ordered BiSbSe₀.₅Te₂.₅, freestanding sheet by DFT (LDA) => ionization energy 5.4 eV
InGa2P2As [Imm2], (100) surface, 8.1 Å film by HSE06@PBE => ionization energy 5.5 eV
MgCd₂Te₃ [No. 156], (112̄0)-oriented surface, d_slab = 9.3 Å by DFT-PBE => ionization energy 5.5 eV
ordered Sb₂Se₁.₅Te₁.₅ [No. 6], freestanding sheet, 2 layers thick by DFT-HSE06 (remark: doubtful) => ionization energy 4.6 eV
MnZnCl4, sheet by DFT-PBE => ionization energy 6.4 eV
3R-MoS2 [R3m], sheet, 2 layers by HSE06@PBE (remark: doubtful) => ionization energy 5.7 eV; vs lab value: MoS2 (2H monolayer, P63/mmc): ionisation energy = 6.02 eV (monolayer, UPS)
SnGeSi [No. 156], (112̄0)-oriented surface, 6.2 Å thick hydrogen-passivated film by DFT-r2SCAN => ionization energy 4.8 eV
Cd2PCl [P3m1], (11-20) surface, 4.3 Å film by DFT-PBE => ionization energy 5.7 eV